DFT results

- W on AlP(110): r2SCAN interfacial energy γ 2.00 J/m²
- Ag(111) on ZnGa2O4(001) (spinel structure): r2SCAN+rVV10 (remark: this method failed a lab check: a work of adhesion's change between two substrates) work of separation (WoS) 1.00 J/m², W_adh (upper limit 2 × metal surface energy) 1.00 J/m², contact angle (CA) 101 deg
- fcc Ag(100) on a stannite Cu2CdSnTe4(001) substrate: r2SCAN+rVV10 (remark: this method failed a lab check: work of separation) work of interfacial separation 1.06 J/m²
- V(110)–single-layer WS2 interface: r2SCAN+rVV10 with HSE06 band edges (remark: this method failed a lab check: a barrier's change between two contacts, against spectra) electron injection barrier 0.851 eV, hole injection barrier 1.22 eV
- Ti(0001) on AlF3(01−12): r2SCAN+rVV10 interfacial separation 1.33 Å
- cubic Ca3BiN(110) on a cubic Ag2O(110) substrate: r2SCAN+rVV10 work of interfacial separation 2.65 J/m², shortest interfacial contact distance 2.25 Å, interfacial dipole shift -2.31 eV
- Cr3Zr/SiO2 gate stack: r2SCAN with HSE06 band edges (remark: a learned potential made the glass; doubtful) hole injection barrier 5.48 eV
- Cd(10-10)–single-layer MoSe2 interface: r2SCAN+rVV10 vacuum level change (sheet-covered minus bare surface) 0.205 eV
- Zr3GeO8 in I-42m, No. 121: r2SCAN V/N 11 Å3/atom [expt.: volume = 10.91 Å³/atom (diffraction)]
- cubic CoSi2(110)/orthorhombic NdGaO3(100) stack: r2SCAN+rVV10 with HSE06 band edges (remark: this method failed a lab check: a barrier's change between two metals on one substrate; 4f levels left out) electron injection barrier 2.61 eV, hole injection barrier 3.06 eV
- TaN(10-10) [P-6m2] on a cubic AlP(110) substrate: r2SCAN+rVV10 shortest interfacial contact distance 1.78 Å, interfacial dipole shift 0.806 eV
- 1L-WSSe/1L-WSi2N4: HSE06 with r2SCAN's spin-orbit shift calculated Eg(WSi2N4) 2.73 eV, calculated Eg(WSSe) 1.90 eV
- 1L-WSe2/1L-Sb2Te3: r2SCAN+rVV10 with HSE06 band edges (remark: this method failed a lab check: barrier for holes) band offset VBM(Sb2Te3) − VBM(WSe2) 0.0903 eV
- trigonal Pr2O3(0001)/TiO2(110) [P4_2/mnm] heterointerface: r2SCAN+rVV10 with HSE06 band edges (remark: 4f levels left out) band offset VBM(Pr2O3) − VBM(TiO2) 0.515 eV, band offset CBM(Pr2O3) − CBM(TiO2) 2.34 eV
- hexagonal GaS(0001) on a triclinic In4Sn3O12(100) substrate, coincidence cell 2: r2SCAN+rVV10 work of interfacial separation 0.393 J/m², shortest interfacial contact distance 2.81 Å, interfacial dipole shift -0.440 eV
- In(101) on ZrO2(111) (baddeleyite structure): r2SCAN+rVV10 with HSE06 band edges electron injection barrier 0.995 eV
- tetragonal ZrH2(101) on a tetragonal BaCu2O2(100) substrate: r2SCAN+rVV10 (remark: this method failed a lab check: work of separation) work of interfacial separation 1.19 J/m²
- bcc Li(100)/cubic SiC2N4(100) stack, coincidence cell 4: r2SCAN+rVV10 with HSE06 band edges (remark: this method failed a lab check: a barrier's change between two metals on one substrate) electron injection barrier 1.03 eV, hole injection barrier 4.53 eV
- β-BaO2H2(001)/tetragonal CuGaSe2(101) heterointerface: r2SCAN+rVV10 with HSE06 band edges band offset VBM(BaO2H2) − VBM(CuGaSe2) -1.89 eV, band offset CBM(BaO2H2) − CBM(CuGaSe2) 3.22 eV
- tetragonal CdAs2(100) on a cubic SnTe(111) substrate: r2SCAN+rVV10 work of interfacial separation 0.987 J/m², shortest interfacial contact distance 2.79 Å, interfacial dipole shift -0.621 eV
- Ag(001) on quartz-type SiO2(0001): r2SCAN+rVV10 interfacial separation 3.03 Å
- δ-Ni2Si(001)/cubic ZrO2(110) stack: r2SCAN+rVV10 with HSE06 band edges (remark: this method failed a lab check: a barrier's change between two metals on one substrate) electron injection barrier 1.13 eV, hole injection barrier 3.87 eV
- Ge/CdS heterostructure on In0.1875Al0.1875Ga0.625As(110): HSE06 with spin–orbit coupling band offset VBM(Ge) − VBM(CdS) 1.89 eV, calculated Eg(Ge) 0.436 eV, calculated Eg(CdS) 2.07 eV [expt.: the interface of Ge with CdS: valence band offset = 1.73 eV (Ge's edge is the higher, no intralayer)]
- cubic SrO(100) on a pyrochlore La2Zr2O7(110) substrate: r2SCAN+rVV10 work of interfacial separation 1.16 J/m², shortest interfacial contact distance 2.10 Å, interfacial dipole shift -1.06 eV
- hexagonal LaZn5(0001) on a bcc W(110) substrate: r2SCAN+rVV10 work of interfacial separation 3.87 J/m², shortest interfacial contact distance 2.57 Å, contact potential difference -0.158 eV
- LaNi2Al5 in Immm: r2SCAN crystallographic density Dx 4.78 g/cc, energy above the lowest-energy combination of other phases -33 meV/atom, E_coh 4.54 eV per atom, DOS at EF 0.31 per eV per atom
- GaSc/ZrO2 gate stack: r2SCAN (remark: a learned potential made the glass; this method failed a lab check: effective work function on HfO₂) effective metal work function 3.62 eV
- orthorhombic SrRuO3(010) on an orthorhombic SiS2(010) substrate: r2SCAN+rVV10 (remark: this method failed a lab check: work of separation) work of interfacial separation 0.831 J/m²
- Pmmn TaNi3(100) on P63/mmc Cd(0001): r2SCAN+rVV10 work of interfacial separation 2.41 J/m², shortest interfacial contact distance 2.52 Å, contact potential difference 1.03 eV
- trigonal SiO2(10-10)/rhombohedral MgPdF6(01-12) heterointerface: r2SCAN+rVV10 with HSE06 band edges band offset VBM(SiO2) − VBM(MgPdF6) 1.02 eV, band offset CBM(SiO2) − CBM(MgPdF6) 4.65 eV
- Si1−xSnx (x = 0.09375)/Si1−xGex (x = 0.25) heterostructure on Si0.21875Ge0.78125(110): HSE06 with spin–orbit coupling band offset CBM(Si0.75Ge0.25) − CBM(Si0.90625Sn0.09375) 0.0505 eV, band offset VBM(Si0.90625Sn0.09375) − VBM(Si0.75Ge0.25) 0.00735 eV, calculated Eg(Si0.90625Sn0.09375) 0.851 eV, calculated Eg(Si0.75Ge0.25) 0.909 eV
- R-3m LaCuO2(01-12) on Cmcm TlI(111): r2SCAN+rVV10 work of interfacial separation 0.553 J/m², shortest interfacial contact distance 2.48 Å, interfacial dipole shift -0.819 eV